Calculated properties

chalcopyrite AgGaS2 in I-42d, Al substituting for Ga, 1 in 16 / r²SCAN / computed widest gap in the density of states around EF 1.620 eV / computed HOMO-LUMO energy gap ΔEHL 1.620 eV; vs expt.: undoped AgGaS2 (I-42d): band gap 2.73 eV
GeSiO4 in Cm, substitutional B impurity at the Ge site (B_Ge), 16.7% B / GGA-PBEsol / computed widest gap in the density of states around EF 4.166 eV / computed HOMO-LUMO energy gap ΔEHL 0.204 eV
CaTiP2O8 in C2/m, substitutional Ge impurity at the P site (Ge_P), 1 in 6 / GGA-PBEsol (remark: doubtful) / computed widest gap in the density of states around EF 2.304 eV
barium niobium oxide (Ba5Nb4O15) in P-3m1, substitutional vanadium impurity at the Nb site (6-fold site), 1 in 4 / HSE06 / computed widest gap in the density of states around EF 3.263 eV / computed HOMO-LUMO energy gap ΔEHL 3.263 eV; vs expt.: undoped Ba5Nb4O15 (P-3m1): band gap 3.78 eV (powder, diffuse reflectance)
francium silver indium chloride (Fr2AgInCl6) in Fm-3m, neutral vacant Cl site (Va_Cl), 40-atom cell / RS-DDH / computed widest gap in the density of states around EF 1.529 eV / largest single-site spin moment (m_max) 0.205 μ_B
Sc3InGa2N6 in Amm2 / HSE06 / computed widest gap in the density of states around EF 1.905 eV / computed HOMO-LUMO energy gap ΔEHL 1.905 eV
wolframite-type zinc molybdenum oxide, substitutional Ta impurity at the Mo site (Ta_Mo), 1 in 4 / GGA-PBEsol (remark: doubtful: the moment doesn't fit the electron count, so bands are partly filled on this k-mesh) / computed widest gap in the density of states around EF 2.262 eV / computed HOMO-LUMO energy gap ΔEHL 0.000 eV; vs expt.: undoped ZnMoO4 (wolframite, P2/c): band gap 3.22 eV
CdZnGeO4 in I2_12_12_1, neutral Ge self-interstitial (Ge_i), 28-atom cell / HSE06 / computed widest gap in the density of states around EF 1.482 eV / computed HOMO-LUMO energy gap ΔEHL 1.482 eV
palmierite-type strontium orthovanadate, substitutional As impurity at the vanadium site (As_V), 1 in 4 / HSE06 / computed widest gap in the density of states around EF 5.493 eV / computed HOMO-LUMO energy gap ΔEHL 5.493 eV; vs expt.: undoped Sr3V2O8 (rhombohedral, R-3m): optical gap 3.85 eV (fundamental absorption boundary, optical absorption)
SnGeSi2O8 in P2/m, Sb substituting for Sn, 1 in 4 / HSE06 / computed widest gap in the density of states around EF 3.416 eV / computed HOMO-LUMO energy gap ΔEHL 0.000 eV
trirutile magnesium ditantalate, substitutional Ge impurity at the O site (Ge_O) (site 1 of 2), 1 in 24 / HSE06 / computed widest gap in the density of states around EF 2.460 eV / computed HOMO-LUMO energy gap ΔEHL 1.324 eV; vs expt.: undoped MgTa2O6 (P42/mnm): band gap 4.28 eV (absorption edge in optical transmission)
In2Al2AsSb3 in Pm, Sn substituting for In (next to 4 Sb), 1 in 8 / HSE06 / computed widest gap in the density of states around EF 0.386 eV / computed HOMO-LUMO energy gap ΔEHL 0.000 eV
In2Ga2S3Se in R3m, neutral vacant Se site (Va_Se), 32-atom cell / r²SCAN+D3(BJ) / computed widest gap in the density of states around EF 0.694 eV / computed HOMO-LUMO energy gap ΔEHL 0.694 eV
Zn3STe2 in P6_3mc, substitutional P impurity at the S site (P_S), 1 in 8 / HSE06 / computed widest gap in the density of states around EF 1.345 eV / computed HOMO-LUMO energy gap ΔEHL 0.000 eV
RbBrF2 in R-3m, substitutional Cs impurity at the Rb site (Cs_Rb), 12.5% Cs / revM11 / computed widest gap in the density of states around EF 9.937 eV / computed HOMO-LUMO energy gap ΔEHL 9.937 eV
CsCdZn3As3 in Pmm2 / HSE06 / computed widest gap in the density of states around EF 0.642 eV / computed HOMO-LUMO energy gap ΔEHL 0.642 eV
Ga2Al3P4As in Imm2 / GGA-PBEsol / computed widest gap in the density of states around EF 1.381 eV / computed HOMO-LUMO energy gap ΔEHL 1.381 eV
rocksalt gallium mononitride in Fm-3m / PBE0 / computed widest gap in the density of states around EF 2.675 eV / computed HOMO-LUMO energy gap ΔEHL 2.675 eV; vs expt.: GaN (2H, P63mc): band gap 3.44 eV (direct)
LiLuC2O6 in R-3, substitutional Hg impurity at the Li site (Hg_Li), 1 in 4 / r²SCAN+D4 (remark: doubtful) / computed widest gap in the density of states around EF 2.294 eV
indium gallium aluminum phosphide (In3Ga4AlP8) in Pm, neutral vacant P site (Va_P) (site 2 of 8), 32-atom cell / r²SCAN (remark: doubtful: the moment doesn't fit the electron count, so bands are partly filled on this k-mesh) / computed widest gap in the density of states around EF 0.376 eV / computed HOMO-LUMO energy gap ΔEHL 0.000 eV
Pb6SSe2Te3 in P3m1, P substituting for Se (site 2 of 2), 1 in 8 / HSE06 / computed widest gap in the density of states around EF 0.772 eV / computed HOMO-LUMO energy gap ΔEHL 0.000 eV
In6P2As3Sb in P-4m2 / HSE06 / computed widest gap in the density of states around EF 0.410 eV / computed HOMO-LUMO energy gap ΔEHL 0.410 eV
ramsdellite-type titanium(IV) oxide, substitutional Na impurity at the Ti site (Na_Ti), 1 in 8 / PBE0 / computed widest gap in the density of states around EF 2.726 eV / computed HOMO-LUMO energy gap ΔEHL 2.726 eV / total spin moment ms of the cell 3 μ_B / largest single-site spin moment (m_max) 1.018 μ_B; vs expt.: undoped TiO2 (anatase, I41/amd): band gap 3.2 eV
BaMg2Sb2 in C2/c, Se substituting for Sb, 1 in 16 / GAM / computed widest gap in the density of states around EF 0.766 eV / computed HOMO-LUMO energy gap ΔEHL 0.000 eV